With r2SCAN, we obtain for Cs₂CAs₂ (space group I4/mmm, tetragonal) a volume of 52.1 Å3/atom.

With MS-B86bl, we obtain for Zr₃GaC (space group Pm3̄m, cubic) an electronic density of states near the Fermi level (within about 0.2 eV) of 0.460 states/eV per atom.

Calculations on BeHg₃S₄ (space group P4̄3m, cubic) with BLYP yield a polycrystalline longitudinal elastic wave velocity v_l of 3.550 km/s, a transverse sound velocity v_t of the polycrystalline aggregate of 1.865 km/s and a Debye temperature (elastic) of 213.6 K.

With r²SCAN+D3(BJ), we obtain for C₈H₁₂ (space group C2/c, monoclinic) (remark: without LO-TO splitting) a highest Γ-point phonon frequency of 3211 cm⁻¹.

With rigid-ion Morse (force field), we obtain for ordered Mg₀.₄Zn₀.₆O (space group Imm2, orthorhombic) (-1.5% isotropic strain within the (001) plane) a volume of 11.8 Å3/atom.

With PET-MAD-S 1.6 (machine-learned potential), we obtain for Ca2N2Br (space group C2/c) an incompressibility of 47 GPa.

Calculations on CdZnSSe (space group P63mc) (+2% biaxial strain in the (10-10) plane) with r2SCAN yield a volume of 24.5 Å3/atom.

With r²SCAN+rVV10, we obtain for Sr₄AuCd₃ (space group Pmm2, orthorhombic) a volume of 33.2 Å3/atom.

Calculations on AsTe2 (space group C2/m) (-1% uniaxial strain along [100]) with rev-vdW-DF2 yield a volume of 30.6 Å3/atom.

With rev-vdW-DF2, we obtain for MoTlOCl₄ (space group C2, monoclinic) (under uniaxial strain of +3% in the [001] direction) a net magnetization of 0.14 Bohr magnetons per atom.

Calculations on Ta₂WFe (space group P4/mmm, tetragonal) (FM ordering) with HISS yield a calculated E_g of 0.00 eV.

Calculations on C₄H₂N₂Se₄ (space group P2₁/c, monoclinic) (P = 4.5 GPa) with r²SCAN+rVV10 yield an electronic density of states near the Fermi level (within about 0.4 eV) of 0.249 states/eV per atom.

Calculations on CdNbPt₂ (space group P4/mmm, tetragonal) with PET-OMAD-S (machine-learned potential) yield a volume of 16.4 Å3/atom.

Calculations on SnSb3 (space group Pmm2) with HSE06 yield a formation energy of 0.03 eV per atom.

Calculations on TiOF2 (space group P4/mmm) with MACE-MPA-0 (machine-learned potential) yield an elastic tensor component C44 of 48.92 GPa, a Poisson's ratio (Hill) of 0.261, a polycrystalline longitudinal elastic wave velocity v_l of 8.951 km/s, a transverse sound velocity v_t of the polycrystalline aggregate of 5.093 km/s and a Debye temperature (elastic) of 690.9 K.

Calculations on Nb2IrCo (space group R-3m) with OFR2 yield an electronic density of states near the Fermi level (within about 0.4 eV) of 1.327 states/eV per atom and a largest local spin magnetic moment μ_spin of 1.479 μB.

Calculations on MgTiF₆ (magnesium hexafluorotitanate) (space group R3̄, rhombohedral) with r2SCAN yield an incompressibility of 17 GPa.

Calculations on cubic cobalt(II) oxide (space group Fm3̄m, cubic) (-1.6% isotropic strain within the (110) plane) with PET-OMat-S (machine-learned potential) (remark: not the ground state) yield a volume of 9.7 Å3/atom. Measurements on unstrained CoO (Fm-3m) find a volume of 9.71 Å³/atom (diffraction).

Calculations on BiNO₂F₆ (space group Cmmm, orthorhombic) with LDA (remark: doubtful: it relaxed to a cell whose proportions differ from the given one's by over 8%) yield a volume of 12.4 Å3/atom.

Calculations on Lu₂SeO₅ (space group Aem2, orthorhombic) with r²SCANh yield a calculated E_g of 4.18 eV.

With LAK, we obtain for Pd₃FePt₄ (space group P4/mmm, tetragonal) (at the lattice parameters of Mn₃FePt₄) an electronic density of states near the Fermi level (within about 0.2 eV) of 0.809 states/eV per atom, a spin polarization near the Fermi level of -38.15 % and a largest local spin magnetic moment μ_spin of 3.452 μB.

With r2SCAN, we obtain for TiRu₂Si (space group Fm3̄m, cubic) (under uniaxial strain of -0.5% in the [110] direction) an energy difference ΔE with respect to the unstrained lattice of 0.425 meV atom⁻¹ and a stress along the uniaxial loading direction (positive for tension) of -1.810 GPa.

With HSE06+D3, we obtain for C₇H₅P (space group Pc, monoclinic) a calculated E_g of 3.80 eV.

With r2SCAN, we obtain for MgCuSTe (space group P4/mmm) a formation energy of -0.65 eV per atom.

Calculations on CoPtGeSi (space group Pmc21) with r2SCAN yield a formation energy of -0.44 eV per atom.

Calculations on C₈H₁₂N₄ (space group P1̄, triclinic) (P = 0.5 GPa) with PBEsol+D3(BJ) yield a calculated E_g of 2.86 eV.

Calculations on InNiGaF₆ (space group P312, trigonal) with HSE06 (remark: doubtful: two programs disagree under PBEsol) yield a mean distance to the closest neighbouring atom of 2.019 angstrom and a lattice parameter c of 6.113 angstrom.

With MS1, we obtain for CuAgGa₂Se₄ (space group P1, triclinic) (remark: doubtful: it includes the strain energy of another functional's geometry) a relative energy vs. I4̄ ordering of 52.02 meV atom⁻¹.

With PBEsol, we obtain for KSmSe₂ (space group R3̄m, rhombohedral) (at the lattice parameters of KSmTe₂) a net magnetization of 1.25 Bohr magnetons per atom.

With PBEsol+DMFT, we obtain for SrMnSn (space group P4/nmm) a highest long-lived on-site d-electron moment in the paramagnetic (PM) phase of 4.698 μB and a maximum instantaneous local moment of a d shell of 4.734 μB.

With LDA, we obtain for ordered LiIn₀.₅Al₀.₅S₀.₅Se₁.₅ (space group P1, triclinic) a directionally averaged hole effective mass (harmonic mean) of 0.606 mₑ.

Calculations on La₄In₃ (space group R3̄, rhombohedral) with r2SCAN yield an incompressibility of 44 GPa.